ScIn2AlN4 (Pmmm); r²SCAN+D3(BJ)-ATM; mean atomic volume: 11.3 Å3/atom
CoCl₂ (C2/m); rev-vdW-DF2 (remark: not the ground state); mean atomic volume: 19.9 Å3/atom; vs lab value: CoCl2 (R-3m): volume 21.09 Å³/atom (diffraction)
GeSi₂ (I4̄m2); MACE-MPA-0 (machine-learned potential); mean atomic volume: 21.3 Å3/atom
WMoS4 (P-6m2); PBE+D3(BJ); mean atomic volume: 17.4 Å3/atom
HfZr₃N₄ (Cmmm), biaxially strained by -0.8% in the (010) plane; GGA-PBEsol; mean atomic volume: 11.5 Å3/atom
ZrSnS2Se2 (P3m1), +1% uniaxial strain along [1-100]; PET-MAD-S 1.6+D3(BJ) (machine-learned potential); mean atomic volume: 24.4 Å3/atom
marcasite-type RuSb₂, biaxially strained by +1.2% in the (001) plane; GGA-PBE; mean atomic volume: 22.2 Å3/atom; vs lab value: unstrained RuSb2 (Pnnm): volume 21.05 Å³/atom (diffraction)
In₂NAs (P4̄m2); GGA-PBEsol; mean atomic volume: 21.0 Å3/atom
ZrGeSiN4 (Pm); GGA-PBEsol; mean atomic volume: 12.8 Å3/atom
AlInO₃ (R3c); DFT-LDA; mean atomic volume: 10.0 Å3/atom
InGa₂AlSb₄ (Cm); r²SCAN; mean atomic volume: 30.6 Å3/atom
Sn2Si3Ge5 (C2), -1% uniaxial strain along [100]; PET-OMat-S (machine-learned potential); mean atomic volume: 24.6 Å3/atom
Ga₂NP (P3m1); MACE-MPA-0+D3(BJ) (machine-learned potential); mean atomic volume: 15.5 Å3/atom
BaPbHf₂O₆ (P4/mmm), biaxially strained by +0.8% in the (001) plane; GGA-PBEsol; mean atomic volume: 14.3 Å3/atom
Ag₂Cl (P3̄m1); PBE+D3+SOC; mean atomic volume: 19.3 Å3/atom
Cd₂SSe (P4̄m2), +1% uniaxial deformation along [100]; GGA-PBEsol; mean atomic volume: 26.2 Å3/atom
Rb₂Sn₂O₃ (R3̄m); SevenNet-0 (machine-learned potential); mean atomic volume: 24.9 Å3/atom; vs lab value: volume 23.07 Å³/atom (diffraction)
In₂PAs (F4̄3m); GFN1-xTB (tight binding); mean atomic volume: 27.2 Å3/atom
rocksalt PbSe, biaxially strained by +1.6% in the (110) plane; GGA-PBEsol; mean atomic volume: 28.9 Å3/atom; vs lab value: unstrained PbSe (Fm-3m): volume 28.67 Å³/atom (298 K, diffraction)
Hf₂Zr₂TiN₅ (Immm), biaxially strained by -3% in the (010) plane; r²SCAN; mean atomic volume: 10.9 Å3/atom
fluorite-type CoSi₂ (Fm3̄m); DFT-LDA; mean atomic volume: 12.3 Å3/atom; vs lab value: volume 12.87 Å³/atom (diffraction)
MoCrO3S3 (Pm), at 4.5 GPa; PBE+D3(BJ); mean atomic volume: 16.5 Å3/atom
IrRhPt₆ (P6̄m2), biaxially strained by -1.2% in the (0001) plane; GGA-PBEsol; mean atomic volume: 14.6 Å3/atom
Hf₂ZrVO₈ (Cmmm), biaxially strained by -1.2% in the (001) plane; vdW-DF; mean atomic volume: 12.3 Å3/atom